Computed values

According to r2SCAN+rVV10, PaMnSi$_{2}$ in No. 62 has a cell volume per atom of 16.7 Å³ per atom.
According to DFT (r2SCAN), CaZrN$_{2}$ in No. 166 has a B$_{0}$ of 175 GPa.
At the the study of adsorption in BEEF-vdW (on RPBE's structures) level, a (021) slab of YPdSi in No. 59 shows a BEEF-vdW ensemble uncertainty in the O adsorption energy of 0.31 eV.
At the DD-RSH-CAM with spin-orbit coupling level, Sb(BF$_{4}$)F$_{4}$ in No. 14 shows a computed energy gap of 11.61 eV.
According to r2SCAN+rVV10, CaZn$_{2}$F$_{6}$ in No. 60 has an enthalpy of formation of -3.17 eV per atom.
At the r2SCAN+rVV10 level, a neutral Te vacancy in CsTmCdTe3 in Cmcm (remark: 4f moments left out) shows a change in net magnetic moment per vacancy of 0.00 μ_B.
At the hybrid DFT (HSE06) level, Li$_{23}$CuNb$_{8}$O$_{32}$ in No. 8 shows a computed E$_{g}$^SOC of 3.28 eV, a density ρ of 4.13 g/cc and an energy relative to competing phases of 14 meV atom⁻¹.
According to r2SCAN, against HSE06's band edges, V on Ti's site in Ruddlesden-Popper Sr2TiO4 in I4/mmm has a donor ionisation energy (E$_{C}$ − E$_{D}$) of 1.21 eV, an acceptor transition level relative to the valence band maximum of 3.10 eV and a depth of the defect's deepest level from the nearer band edge of 1.21 eV.
At the r2SCANh level, Au$_{8}$Sc$_{7}$VS$_{16}$ in No. 12 shows a total magnetic moment per atom of 0.00 μB/atom.
At the DFT (r2SCAN) level, FeIr$_{5}$ in No. 65 shows a B$_{0}$ of 326 GPa.
At the r2SCANh level, Bi$_{3}$ScNb$_{12}$O$_{36}$ in No. 8 shows a computed energy gap of 3.46 eV.
According to DFT (PBEsol), Sc$_{3}$AsS in No. 62 has a modulus of rigidity (G) of 64 GPa and an E-modulus of 158 GPa.
According to DFT (r2SCAN), a (211) slab of CsCl-type RuGa has an electron work function of 4.62 eV.
According to DFT (r2SCAN), pyrite-type MgO$_{2}$ has a density ρ of 3.31 g/cc and an atomization energy per atom of 4.33 eV per atom. As measured, it has a density of 3.3 g/cm³ and a cohesive energy of 303.6 kcal/mol (single crystal, atomization enthalpy at 298.15 K).
According to r2SCAN, against HSE06's band edges, the point defect $\mathrm{F_{i}}$ in CdZnGe$_{2}$P$_{4}$ in No. 82 has a donor ionisation energy (E$_{C}$ − E$_{D}$) of 1.12 eV, an acceptor transition level relative to the valence band maximum of 0.72 eV and a depth of the defect's deepest level from the nearer band edge of 0.72 eV.
At the DFT (PBEsol) level, L12 Ni$_{3}$Ge in No. 221 shows a mean energy for a set of vacant lattice sites of 1.55 eV.
According to DFT (r2SCAN), Sm$_{2}$GaTe in No. 63 has a density ρ of 7.36 g/cc, an energy relative to competing phases of 12 meV atom⁻¹ and an electronic DOS g(E$_{F}$) of 0.51 per eV per atom.
According to r2SCAN+rVV10, GaAl$_{7}$P$_{8}$ in No. 216 has a density ρ of 2.58 g/cc, an energy relative to competing phases of 1 meV atom⁻¹ and an atomization energy per atom of 4.31 eV per atom.
At the hybrid DFT (HSE06) level, Sr$_{3}$Cu$_{2}$Sc$_{2}$O$_{5}$S$_{2}$ in No. 139 shows a computed minimum direct band gap of 3.05 eV, a density ρ of 4.81 g/cc and an energy relative to competing phases of 25 meV atom⁻¹. As measured, it has an optical gap of 3.1 eV (at an unstated temperature).
According to RPBE, a (102) slab of MgZn$_{3}$Te$_{4}$ in No. 121 has an energy of hydrogen adsorption with the revised Perdew–Burke–Ernzerhof (RPBE) functional of 1.54 eV.
At the DFT (r2SCAN) level, kalsilite (KAlSiO4) in P63 shows a density ρ of 2.61 g/cc, an energy relative to competing phases of -52 meV atom⁻¹ and an atomization energy per atom of 5.95 eV per atom. Measurements on it find a density of 2.61 g/cm³ (kalsilite).
At the DFT (r2SCAN) level, MgZn$_{4}$O$_{5}$ in No. 36 shows a modulus of rigidity (G) of 44 GPa and an E-modulus of 119 GPa.
According to the study of a defect (r2SCAN, against HSE06's band edges, with one trapped carrier's self-interaction removed), the point defect $\mathrm{Sn_{Ta}}$ in BaTa$_{6}$O$_{16}$ in No. 38 has a ΔH$_{f}$ of the defect at E$_{F}$ = E$_{VBM}$ + E$_{g}$/2 in its most favorable growth limit of 0.48 eV.
According to DFT (r2SCAN), the (001) surface of YMg2Pt in Cmcm has a specific surface energy of 0.99 J/m².
At the DFT (r2SCAN) level, LiAgGa$_{2}$S$_{4}$ in No. 7 shows an enthalpy of formation of -0.91 eV per atom.
At the DFT (r2SCAN) level, a (100) slab of GdB$_{2}$O$_{4}$(OH) in No. 14 shows a specific surface energy of 0.58 J/m².
At the DFT (PBEsol) level, LaPt2Al2 in P4/nmm shows a computed energy gap of 0.00 eV.
According to DFT (r2SCAN), a (101) slab of TiVO$_{4}$ in No. 20 has an ionization potential (IP) of 4.83 eV.
At the HSE06 with spin-orbit coupling where it matters, averaged at 300 K, over all directions level, In3AlP4 in I-42m shows an average hole effective mass (HSE06) of 0.61 m0.
According to r2SCAN+rVV10, PtS in No. 166 has a B$_{0}$ of 75 GPa.
According to r2SCAN (on a learned potential's structures, which DFT didn't relax again where its forces were small, with any size correction from that potential's own relaxations), barium tetragermanate-type BaSi$_{4}$O$_{9}$ in No. 150 (ion: Cu, by: interstitial, directions: 1) has a lowest energy barrier for long-range migration of interstitial Cu of 1.386 eV.
According to r2SCAN+rVV10, MnAsSe$_{4}$ in No. 12 has a density ρ of 5.54 g/cc, an energy relative to competing phases of 46 meV atom⁻¹, an atomization energy per atom of 3.23 eV per atom and an electronic DOS g(E$_{F}$) of 0.25 per eV per atom.